We ran HISS on CoNb2Si2 in Immm and found that its lowest q = 0 optical phonon frequency ν_opt (minus sign if imaginary) is 128.5 cm^-1.
When MoSi2V3 in Cmmm (on the lattice of Ti3MoSi2) is calculated with DFT-PBEsol, the lowest q = 0 optical phonon frequency ν_opt (minus sign if imaginary) is 128.1 cm^-1.
We ran vdW-DF2 on Ba2Bi2Sr in P-3m1 and found that its lowest q = 0 optical phonon frequency ν_opt (minus sign if imaginary) is 45.75 cm^-1.
We ran DFT (r2SCAN) on h-MgO in P6_3/mmc (at 2 GPa) and found that its lowest q = 0 optical phonon frequency ν_opt (minus sign if imaginary) is 291.3 cm^-1, its lattice thermal conductivity (κxx + κyy + κzz)/3 at room temperature is 89.91 W/(m K), its 300 K lattice thermal conductivity (LTC) transverse to the c axis is 64.67 W/(m K), its κL along the c axis at room temperature is 140.4 W/(m K) and its orientation-averaged phonon thermal conductivity at room temperature for isotopically pure material is 98.03 W/(m K). As measured, MgO (Fm-3m) at ambient pressure has a thermal conductivity of 60 W/(m K) (295 K). As measured, MgO (cubic, Fm-3m) at ambient pressure has a thermal conductivity of 36 W/(m K).
When BrClPb3S2 in Cm is calculated with DFT-PBEsol, the lowest q = 0 optical phonon frequency ν_opt (minus sign if imaginary) is 43.03 cm^-1.
When Fe3Cu4Ga in P4/mmm is calculated with DFT (r2SCAN), the lowest q = 0 optical phonon frequency ν_opt (minus sign if imaginary) is 120.5 cm^-1.
We ran MACE-MPA-0 (machine-learned potential) on AlGa3NSb3 in Cm and found that its lowest q = 0 optical phonon frequency ν_opt (minus sign if imaginary) is -76.04 cm^-1.
When SnPtO4 in Cmmm is calculated with DFT-PBEsol, the lowest q = 0 optical phonon frequency ν_opt (minus sign if imaginary) is -90.13 cm^-1.
We ran hybrid DFT (HSE06) on Cl6SnSr in Fm-3m and found that its lowest q = 0 optical phonon frequency ν_opt (minus sign if imaginary) is -44.05 cm^-1.
We ran PET-OMat-S (machine-learned potential) on ordered Ge0.75Sn0.25Te in I-42m (on the lattice of Cd3SnTe4) and found that its lowest q = 0 optical phonon frequency ν_opt (minus sign if imaginary) is -50.84 cm^-1.
When Sc3C2 in P-3m1 (at 15 GPa) is calculated with MACE-MPA-0 (machine-learned potential) (remark: doubtful: it relaxed to a cell whose proportions differ from the given one's by over 8%), the lowest q = 0 optical phonon frequency ν_opt (minus sign if imaginary) is 161.8 cm^-1.
When AsBr2Cd4Sb in I-4 is calculated with DFT (r2SCAN), the lowest q = 0 optical phonon frequency ν_opt (minus sign if imaginary) is 26.34 cm^-1.